DFT results

| Formula | Space group | Method | Remark | Bulk modulus [GPa] | measured |
|---|---|---|---|---|---|
| monoclinic S2Si | No. 14 | r²SCAN+D3(BJ) | - | 19 | - |
| Pd8SeS | P-4 | PET-MAD-S 1.6 (machine-learned potential) | - | 141 | - |
| rhombohedral hafnium selenide HfSe2 | No. 166 | PET-MAD-S 1.6+D3(BJ) (machine-learned potential) | - | 34 | - |
| tetragonal GeMnNV2 | No. 140 | SevenNet-0 (machine-learned potential) | doubtful: it relaxed to a cell whose proportions differ from the given one's by over 8% | 241 | - |
| Ba8Rh2AsP | P-1 | PET-OMat-S (machine-learned potential) | - | 13 | - |
| rhombohedral bismuth indium fluoride BiInF6 | No. 148 | GGA-PBEsol | - | 8 | - |
| triclinic aluminum gallium selenide AlGa2Se3 | No. 2 | HSE06+D3(BJ) | - | 37 | - |
| monoclinic intermetallic Co6AlAgCu6 | No. 6 | MACE-MPA-0 (machine-learned potential) | - | 145 | - |
| rhombohedral intermetallic Co2Ni2Cu3 | No. 160 | PET-OMat-S (machine-learned potential) | - | 174 | - |
| orthorhombic intermetallic La2CeIn2 | No. 71 | PET-OMat-S (machine-learned potential) | doubtful: it relaxed to a cell whose proportions differ from the given one's by over 8% | 37 | - |
| tetragonal intermetallic Ti3RhPt2 | No. 123 | GGA-PBEsol | - | 214 | - |
| tetragonal CaSSeSn | No. 119 | PBEsol+D3(BJ) | - | 63 | - |
| cubic CaGeO3 perovskite | No. 221 | LDA | - | 209 | CaGeO3 (orthorhombic perovskite, Pnma): bulk modulus 194 GPa (single crystal, high-pressure single-crystal X-ray diffraction) |
| tetragonal intermetallic Pt8In | No. 139 | GGA-PBEsol | - | 260 | - |
| tetragonal intermetallic Fe4Co5 | No. 139 | GGA-PBEsol | - | 222 | - |
| cubic intermetallic Ti4Ni5Ag3Al4 | No. 215 | GGA-PBEsol | - | 158 | - |
| rhombohedral CLa2Se | No. 166 | PET-OMat-S (machine-learned potential) | - | 76 | - |
| hexagonal intermetallic La3IrIn3Sn2 | No. 189 | GGA-PBEsol | - | 73 | - |
| Ta10Nb3 | P-1 | GGA-PBEsol | - | 202 | - |
| tetragonal InLi2SbSe4 | No. 119 | GGA-PBEsol | - | 47 | - |
| tetragonal rhodium nickel indium carbide Rh2NiInC | No. 123 | HSE | - | 229 | - |
| HgZn2STeSe | Cm | MACE-MPA-0 (machine-learned potential) | - | 42 | - |
| cubic indium aluminum platinum oxide In6Al2PtO8 | No. 225 | SevenNet-l3i5 (machine-learned potential) | - | 127 | - |
| TiTe4 | P4/mcc | GGA-PBEsol | - | 36 | - |